Calculated properties

When Hg3Pt2Sr (P6/mmm, #191) ([0001]–[11-20] shear strain: +2.25%) is calculated with MACE-MPA-0 (machine-learned potential) (remark: without LO-TO splitting), the top optical phonon is 148 cm⁻¹. When Cd4Sn2SeTe5 (P3m1, #156) (lattice fixed to that of Sn2Ge4SeTe5) is calculated with PBEsol (remark: without LO-TO splitting), the top optical phonon is 148 cm⁻¹. We ran LDA on CoLaH6 (R-3m, #166) ((0001) in-plane biaxial strain of -1%) and found that its volume is 7.7 Å³ per atom. We ran r2SCAN on ordered Sr0.75Ca0.25O (Pm-3m, #221) and found that its lowest optical phonon at the zone centre (negative if imaginary) is 101.4 cm⁻¹. When Rb2AsF5 (I4mm) (on the lattice of Cs2AsF5) is calculated with DD-PBE0, the calculated band gap is 9.25 eV. We ran LDA on Fe4Re (I4/mmm, #139) and found that its net moment is 1.73 μB per atom. When hexagonal Ga2S3 ((0001) in-plane biaxial strain of -1%) is calculated with HSE06, the calculated smallest direct gap is 2.948 eV. Experimentally, unstrained Ga2S3 (Cc) has a band gap of 2.8 eV. When TeAsF (P3m1, #156) is calculated with HSE06+D3, the calculated smallest direct gap is 2.019 eV. When GaIn3Ag4O8 (P-3m1, #164) is calculated with PBE0-1/3, the calculated band gap is 3.11 eV. We ran r2SCAN on Sc2SeP (P63/mmc, #194) and found that its density is 4.220 g/cm³, its mean distance to the nearest neighbour is 2.653 Å, its lattice constant a is 3.773 Å, its lattice constant c is 12.76 Å and its mean distance from the P site to its 6 nearest neighbours is 2.604 Å. We ran HSE06+BSE on calcium titanate-type Al2MgO4 (under uniaxial strain of +2.25% in the [100] direction, other dimensions fixed) and found that its refractive index at 589 nm with excitons is 1.814. When unstrained Al2MgO4 (Fd-3m) is measured, the refractive index is 1.718 (powder, at 589 nm, grain immersion). We ran r2SCAN on AlIn2La3 (P-3m1, #164) and found that its density is 6.215 g/cm³, its mean distance to the nearest neighbour is 3.370 Å, its lattice constant a is 5.533 Å, its lattice constant c is 6.785 Å and its mean distance from the Al site to its 8 nearest neighbours is 3.375 Å. When Cs2AlCl5 (I4mm) is calculated with PET-OMAD-S (machine-learned potential) (remark: without LO-TO splitting), the top optical phonon is 438 cm⁻¹. When RuMo2Al (Ama2) is calculated with rev-vdW-DF2, the density of states within about 0.2 eV of the Fermi level is 0.746 states/eV per atom. We ran r2SCAN on GaAuTe2 (I-42d, #122) and found that its density is 7.205 g/cm³, its mean distance to the nearest neighbour is 2.675 Å, its lattice constant a is 6.260 Å, its lattice constant c is 12.28 Å and its mean distance from the Au site to its 4 nearest neighbours is 2.731 Å. When D019 Fe3Ga (P63/mmc) (-0.8% uniaxial strain along [0001]) is calculated with PBEsol+DMFT, the largest lasting moment of a d shell in the paramagnet is 1.455 μB, the largest instantaneous moment of a d shell is 2.177 μB and the mass enhancement of the quasiparticles is 3.754.